MgRu2P2 (I4/mmm)
functional: r2SCAN
density: 6.48 g/cm³
cohesive energy: 4.94 eV/atom
states at Fermi level: 0.385 per eV per atom

Cl1 Eu1 H2 O2 (P2₁/m)
functional: r²SCAN+rVV10
remark: the magnetic order is undecided
net magnetic moment: 0.00 μB per atom

Cr2 Fe3 Ni9 P7 (P-6)
functional: r2SCAN
formation energy: -0.49 eV per atom

As2 Fe1 Ga1 O8 (P2/m)
functional: r²SCAN+U
volume: 9.7 Å³ per atom

NaCl-type strontium sulfide
functional: r²SCAN+rVV10
shear modulus: 36 GPa
Young's modulus: 89 GPa

TlMnO3 (C2/m)
functional: r²SCAN+U
density: 6.43 g/cm³

K1 Mn1 P1 (P4/nmm)
functional: PBE
formation energy: -0.46 eV per atom

As2 Cu1 La1 Li2 (C2/m)
functional: PBE
formation energy: -0.82 eV per atom

LaGd2Au2In (P-3m1)
functional: r2SCAN
largest atomic moment: 7.15 μB
magnetisation: 0.00 T
size of the spin polarisation at Fermi level: 0.0 %
lead of parallel spins over the best other order: -21 meV per magnetic atom

Li1 P1 S3 (C2/m)
functional: r2SCAN
volume: 21.2 Å³ per atom
lab value: volume 20.67 Å³/atom (diffraction)

BaTcSi (P4/nmm)
functional: PBE
net magnetic moment: 0.00 μB per atom

Cs3 F6 Mo1 (R-3m)
functional: PBE
volume: 39.9 Å³ per atom

CuVF6 (P-1)
functional: HSE06
band gap by HSE06: 3.43 eV

Ti2Mn3Ga (C2/m)
functional: r2SCAN
formation energy: -0.21 eV per atom

As1 Cu4 Te3 (Fmm2)
functional: r2SCAN
formation energy: 0.00 eV per atom

Al1 Cs1 O4 Ti1 (R-3m)
functional: r2SCAN
net magnetic moment: 0.00 μB per atom

Fe2Sc3Al3O12 (Ia-3d)
functional: r²SCAN+U
net magnetic moment: 0.00 μB per atom

Ca2MnCo3Si4 (C222), double counting: fixed, kelvin: 600
functional: PBEsol+DMFT at 600 K with a fixed double counting, paramagnetic
paramagnet's gap by DMFT: 0.0 eV
lasting local moment by DMFT: 2.1 μB
instantaneous local moment by DMFT: 2.67 μB

Ba3 O5 Ti1 (I4/mcm)
functional: HSE06
calculated least direct gap: 4.17 eV

sodium manganese trifluoride (R3m), element: Mn
functional: r²SCAN+U+V (U and V by linear response)
largest moment of an atom by r2SCAN+U+V: 4.09 μB

Mn2Fe2Ge (Cmcm)
functional: r2SCAN
calculated band gap: 0.00 eV

chromium(III) chloride (R-3c)
functional: PBE
largest atomic moment: 2.68 μB
magnetisation: 0.41 T
lead of parallel spins over the best other order: 6.6 meV per magnetic atom
lab value: CrCl3 (hexagonal): ordered moment 2.7 μB (for Cr, neutron diffraction); CrCl3 (phase not stated): saturation magnetisation 0.388 T (1.5 K)

tetragonal strontium magnesium tungstate
functional: r2SCAN
net magnetic moment: 0.00 μB per atom

ScTiNi2 (Fm-3m)
functional: r2SCAN
net magnetic moment: 0.00 μB per atom

Cu1 F2 Li1 (R-3m)
functional: a learned potential, on a structure that the potential relaxed and DFT didn't
volume by a learned potential, on a structure that it relaxed and DFT didn't: 10.57 Å³ per atom
formation energy by a learned potential, on a structure that it relaxed and DFT didn't: -2.233 eV per atom
energy above rivals by a learned potential, on a structure that it relaxed and DFT didn't: 68 meV per atom

La2O3F (Pmm2)
functional: PET-MAD, harmonic (on a structure that the potential relaxed and DFT didn't)
lowest optical phonon at Γ (negative if imaginary) by a learned potential: -9 cm⁻¹
highest phonon at Γ without the LO shift by a learned potential: 846 cm⁻¹
lowest phonon among the waves that double the cell (negative if imaginary) by a learned potential: -32 cm⁻¹
most imaginary phonon (negative, or 0 if there is none) by a learned potential: -32 cm⁻¹
top of the phonon spectrum by a learned potential: 881 cm⁻¹

Fe3 Li2 O8 Ru1 (Cc)
functional: HSE06
net magnetic moment: 0.00 μB per atom

BiNi3O6 (R3)
functional: r²SCAN+U
volume: 10.7 Å³ per atom

Cd1 Ga2 Sb4 Si1 (I-42m)
functional: r²SCAN+rVV10
formation energy: -0.08 eV per atom

Ti2Bi (I4/mmm)
functional: r2SCAN
density: 7.83 g/cm³
energy above competing phases: -41 meV/atom
cohesive energy: 4.13 eV/atom
states at Fermi level: 0.50 per eV per atom

Ag2 Ba2 Ni1 O2 Se2 (I4/mmm)
functional: r2SCAN
largest atomic moment: 1.54 μB
magnetisation: 0.00 T
lead of parallel spins over the best other order: -102 meV per magnetic atom

Cs3 Cu6 O8 (P2/m)
functional: r2SCAN
density: 4.86 g/cm³
energy above competing phases: 75 meV/atom
cohesive energy: 3.75 eV/atom